Within PBE, NbFeAs in F-43m is found to have a ρ$_{calc}$ of 8.03 g/cm^3 and a cohesion energy of 5.48 eV atom⁻¹.
Within r2SCAN, PuNi2Si2 in I4/mmm is found to have a ρ$_{calc}$ of 9.25 g/cm^3, a signed distance to the hull of all other phases (positive above) of -50 meV atom⁻¹, a cohesion energy of 5.12 eV atom⁻¹ and a density of states at the Fermi level of 0.96 per eV per atom.
Ca$_5$CdPb$_3$ in P6$_3$/mcm was studied in r2SCAN, where its formation energy per atom equals -0.61 eV atom⁻¹.
half-Heusler TiPdGe was studied in r2SCAN, where its formation energy per atom equals -0.67 eV atom⁻¹.
Within r2SCAN, MnFe$_2$SiN$_4$ in Pmn2$_1$ is found to have an average volume per atom of 11.0 Å³/atom.
In experiments on Ga2S3 (Cc), the volume is 21.34 Å³/atom (294 K, diffraction). Within r2SCAN, Ga$_2$S$_3$ in Cmc2$_1$ is found to have an average volume per atom of 20.8 Å³/atom.
MnMoBr$_5$ in C2/m was studied in r2SCAN+U+rVV10, where its maximum on-site magnetic moment equals 4.44 μB, its J$_s$ equals 0.00 T and its magnetic energy difference ΔE = E$_{other}$ − E$_{FM}$ (lowest-energy other order) equals -196 meV per magnetic atom.
Within r2SCAN, Zr$_3$Zn in Pm-3m is found to have a bulk elastic modulus of 97 GPa.